We ran HSE06@PBE on a two-dimensional crystal of molybdenum trioxide (strained -1.2% along both in-plane axes) and found that its calculated energy band gap is 3.03 eV.
When Mg2SnGeO6 in R3 (at 2 GPa) is calculated with rigid-ion Morse (force field), the lowest zone-centre optic mode frequency (negative when imaginary) is 182.8 1/cm.
We ran r2SCAN+rVV10 on CoRu in R-3m (lattice parameters set to CoFe values) and found that its magnetization M is 0.57 μB per atom.
We ran DFT-PBE on TiBiFe2O6 in R3 and found that its magnetization M is 0.01 μB per atom.
When WMoS2Se2 in P-6m2 (biaxial ε∥ = -1.5%, (0001) plane) is calculated with GFN1-xTB (tight binding), the calculated energy band gap is 1.41 eV. In the lab, WMoS2Se2 (alloy, P63/mmc) shows an optical gap of 1.74 eV (nanostructure, UV-Vis absorbance).
We ran DFT-PBEsol on PtCuAl in P3m1 and found that its lowest zone-centre optic mode frequency (negative when imaginary) is 86.53 1/cm.
When wurtzite aluminum nitride is calculated with DFT-PBE, the calculated energy band gap is 4.05 eV. When it is measured, the band gap is 6.2 eV (wurtzite, 298 K).
When MgHg4SSe4 in Imm2 is calculated with DFT-PBEsol, the mean atomic volume is 27.6 Å³/atom.
When Ag2CoSnO4 in C2/m (moments aligned ferromagnetically) is calculated with DFT-PBE, the cell length a is 12.79 Å, the b is 3.182 Å, the c lattice constant is 5.537 Å, the calculated density is 6.823 g/cc, the mean nearest-neighbour distance is 2.099 Å and the β (conventional cell) is 98.95 degrees.
When lead metastannate in P4mm is calculated with rev-vdW-DF2 (remark: doubtful), the calculated smallest direct gap is 1.979 eV. Experimentally, PbSnO3 (Fd-3m) has a band gap of 2.8 eV (powder, UV-vis diffuse reflectance).
We ran DFT (LDA) on LiFeNO4 in Pnma (remark: not the ground state) and found that its magnetization M is 0.57 μB per atom.
When SnSi5C6 in P3m1 (-1% uniaxial strain along [1-100]) is calculated with GFN1-xTB (tight binding), the calculated smallest direct gap is 2.624 eV.